crystal  symmetry  case  method  result  expt.
(1 1 0)-oriented HgRb2AsBr6 surface  Fm-3m, no. 225  -  r²SCAN+rVV10  work function φ 5.01 eV  -
Co4Fe  I4/m, no. 87  j: 1.5, double counting: fixed, bands: r2scan, kelvin: 600  r²SCAN+DMFT at 600 K with J = 1.5 eV and a fixed double counting  change in resistivity ρ on lowering the assumed scattering rate from Γ to Γ/10 7 %; DMFT power factor in the paramagnetic state at 600 K 0.7 μW/(cm K²); κel (DMFT, PM phase, T = 600 K) 15.1 W m-1 K-1  -
PtLa2O4  I4/mmm, no. 139  -  HSE06  calculated minimum vertical gap between the valence and conduction bands 2.29 eV  -
Al10MgO16  R3m, no. 160  -  r²SCAN  density ρ 3.64 g cm⁻³; energy relative to competing phases 30 meV/atom; E_coh 6.34 eV atom⁻¹  -
Ga2Ru  Fddd, no. 70  -  r²SCAN  κph,a (300 K, r2SCAN BTE) 6.28 W m-1 K-1; lattice thermal conductivity along the b axis at room temperature (BTE, r2SCAN) 5.96 W m-1 K-1; r2SCAN BTE lattice thermal conductivity along c at room temperature 10.39 W m-1 K-1; Λ50 at room temperature (phonon BTE, r2SCAN) 20.5 nm; isotropic average of the lattice thermal conductivity tensor at room temperature without isotopic disorder (phonon Boltzmann equation, r2SCAN meta-GGA) 7.76 W m-1 K-1; four-phonon scattering fraction for heat-carrying modes at room temperature from the Boltzmann transport equation with r2SCAN 7.6 %  thermal conductivity 7 W/(m K) (polycrystal, 95% dense, 295 K, laser flash)
MoW7Se16  P-6m2, no. 187  -  phonons at Γ and the response to a field (r²SCAN+rVV10)  static dielectric constant used in AMSET 12.0; effective energy of the polar optical phonons 34 meV  -
FeMgBr4  P-1, no. 2  -  r²SCAN+U  cell volume per atom 27.5 Å^3/atom  -
VTaC2  R-3m, no. 166  -  PBEsol  logarithmically averaged phonon energy ħω_log 23.3 meV; λL (clean limit) 48 nm; ξ_clean 52 nm; relative spread of the superconducting gap Δk across the Fermi surface 81 %  -
Tb2CF2  P-3m1, no. 164  -  r²SCAN+D4  cell volume per atom 14.8 Å^3/atom  -
YCu6In6  Immm  -  r²SCAN with the coupling to phonons  γ (r2SCAN, with SOC correction if any) 8.13 mJ/(mol K²)  -
RhSbTe  P213, no. 198  -  HSE06  minimum direct CB1–CB2 splitting near the CBM (HSE06, up to 5 eV) 0.00 eV; limited electron density-of-states effective mass (HSE06) 2.202 m₀  -
Ag2ZnIn2S5  Cm  -  r²SCAN  density ρ 4.74 g cm⁻³; energy relative to competing phases 21 meV/atom; E_coh 3.30 eV atom⁻¹  -